Simulation summary

According to PET-OMat-S (machine-learned potential), TaNbN2 (P-6m2) has a formation energy per atom of -1.09 eV atom⁻¹.

According to PBE+D3(BJ), InSb (P4/nmm) has a mean atomic volume of 27.6 A^3/atom. Experimentally, InSb (F-43m) has a volume of 33.98 Å³/atom (diffraction).

At the PET-OMat-S+D3(BJ) (machine-learned potential) level, a Ti$_\text{Nb}$ center (site 1 of 2) in KLiNb$_{2}$O$_{6}$ (C2) (1 in 6) shows a ΔE$_{sub}$ of 0.13 eV.

At the HSE level, a 2D sheet of Bi$_{2}$Te$_{2}$Se shows an ionization potential (IP) of 5.80 eV.